Calculated properties

r²SCAN+rVV10 predicts that orthorhombic GeS [Cmcm, orthorhombic] has a V/N of 23.9 A^3/atom. In the lab, GeS (Pnma) shows a volume of 20.54 Å³/atom (diffraction). r²SCAN predicts that tetragonal LiFeP [P4/nmm, tetragonal] has a V/N of 14.0 A^3/atom. r²SCAN+rVV10 gives BiGe2Te4 [Cmcm] a V/N of 28.9 A^3/atom. r²SCAN gives rhombohedral ScFe$_{6}$Ge$_{4}$ [R$\bar{3}$m, rhombohedral] a V/N of 13.6 A^3/atom. r²SCAN+U predicts that CoTa2O6 [P42/mnm] has a V/N of 11.5 A^3/atom. When it is measured, the volume is 11.43 Å³/atom (diffraction). HSE gives SrCuAs [P63/mmc] a V/N of 22.6 A^3/atom. r²SCAN+rVV10 gives tetragonal Cu$_{2}$Sb [P4/nmm, tetragonal] a V/N of 15.9 A^3/atom. In experiments on it, the volume is 16.28 Å³/atom (diffraction). r²SCAN gives monoclinic Sr$_{3}$In$_{4}$Al$_{2}$ [Cm, monoclinic] a V/N of 28.2 A^3/atom. r²SCAN predicts that orthorhombic BaHg$_{2}$Tl [Pnma, orthorhombic] (spin-unpolarized) has a V/N of 31.8 A^3/atom. r²SCAN predicts that orthorhombic SrCaSn [Pnma, orthorhombic] has a V/N of 35.0 A^3/atom. In experiments on it, the volume is 35.12 Å³/atom (diffraction). r²SCAN predicts that monoclinic Pr$_{2}$C$_{2}$Te [C2/c, monoclinic] has a V/N of 23.1 A^3/atom. r²SCAN predicts that triclinic ordered Hf$_{0.25}$Ti$_{0.75}$O$_{2}$ [P$\bar{1}$, triclinic] has a V/N of 10.2 A^3/atom. HSE06+D3 gives rhombohedral ordered Sb$_{2}$Se$_{1.5}$S$_{1.5}$ [R3m, rhombohedral] a V/N of 24.2 A^3/atom. r²SCAN gives orthorhombic Sr$_{4}$PtCu$_{3}$ [Pmm2, orthorhombic] a V/N of 27.8 A^3/atom. r²SCAN gives orthorhombic BaO$_{3}$ [Aea2, orthorhombic] a V/N of 16.8 A^3/atom. HSE predicts that Ba3Lu2O6 [I4/mmm] has a V/N of 18.0 A^3/atom.